[LAK] PbZrO3 in P4mm, +1.5% biaxial strain in the (001) plane: volume = 15.2 Å³ per atom [measured: unstrained PbZrO3 (Pbam): volume 14.27 Å³/atom (100 K, diffraction)]
[PBE+D3(BJ)] Sb6TeSe5 in P3m1 (remark: doubtful: the gap is so narrow that the bands may be crossed or inverted): theoretical band gap = 0.09 eV
[DFT-PBE] Ni3CoAl6 in P3m1: density of states within about 0.2 eV of the Fermi level = 0.383 states/eV per atom
[DFT-PBE] CaCH2O3Cl in C2/m, +1% biaxial strain in the (001) plane: volume = 12.5 Å³ per atom [measured: unstrained CaCH2O3Cl (C2/m): volume 11.88 Å³/atom (diffraction)]
[MACE-MPA-0 (machine-learned potential)] TaNiAl in Cmmm (remark: doubtful: it relaxed to a cell whose proportions differ from the given one's by over 8%): volume = 14.5 Å³ per atom
[PET-MAD-S 1.6 (machine-learned potential)] ZnSnN2 in R3m: energy of formation = -0.02 eV per atom
[DFT-PBE] Ta5NbN6 in R3: volume = 13.2 Å³ per atom
[DFT-HSE06] beta-Si3N4, P63/m starting geometry: theoretical smallest direct gap = 5.936 eV [measured: Si3N4 (cubic spinel, Fd-3m): band gap 4.8 eV (powder, soft X-ray absorption and emission spectroscopy)]
[DFT-PBEsol] PbRu3O8 in C2/m: density of states within about 0.4 eV of the Fermi level = 0.596 states/eV per atom
[DFT-r2SCAN] W2MoCrN4 in P-3m1 (remark: doubtful): lattice constant a = 2.834 Å, lattice constant c = 11.09 Å, density = 12.31 g/cm³, mean distance to the nearest neighbour = 2.128 Å, shortest distance from N to its first shell of neighbours = 2.094 Å, longest distance from N to its first shell of neighbours = 2.233 Å
[MS2] CaGa2 in P6/mmm: volume = 22.0 Å³ per atom
[HSE06@PBE] MgCd2S3 in P3m1: theoretical smallest direct gap = 2.412 eV